Simulation summary

We ran HSE06 on BaBiSe2F (space group P4/nmm, #129) and found that its computed electronic band gap is 1.05 eV.
We ran r2SCAN on ScMnSi (scandium manganese silicide) (space group P-62m, #189) (ISPIN = 1) and found that its computed electronic band gap is 0.00 eV.
We ran HSE06 on AgPb2BiSe4 (silver lead bismuth selenide) (space group Cmmm, #65) and found that its computed electronic band gap is 0.00 eV.
When double perovskite Ca2MgWO6 is calculated with HSE06, the computed electronic band gap is 4.87 eV.
When CsAuCl4 (cesium gold chloride) (space group C2/c, #15) is calculated with HSE06, the computed electronic band gap is 3.03 eV.
We ran HSE06 on KAuO2 (space group Immm) and found that its computed electronic band gap is 3.17 eV.
When ordered Hf0.5Zr0.5Ni (space group Pmma, #51) is calculated with r2SCAN, the computed electronic band gap is 0.00 eV.
When LiCoPO4 (space group Imma, #74) is calculated with r2SCAN+U, the computed electronic band gap is 2.96 eV. When LiCoPO4 (Pnma) is measured, the optical gap is 4.6 eV (powder, main absorption edge in diffuse reflectance).
When CsTaCl6 (cesium tantalum chloride) (space group C2/c, #15) is calculated with r2SCAN+rVV10, the computed electronic band gap is 3.17 eV.
When BaPb2TeO6 (space group R-3) is calculated with DD-r2SCANH with spin-orbit coupling, the computed electronic band gap is 4.84 eV.
We ran HSE06 on Na2Se (sodium selenide) (space group P4/nmm, #129) and found that its computed electronic band gap is 2.60 eV.
We ran r2SCAN on Na10Mn13P12 (sodium manganese phosphide) (space group P-4m2, #115) and found that its computed electronic band gap is 0.61 eV.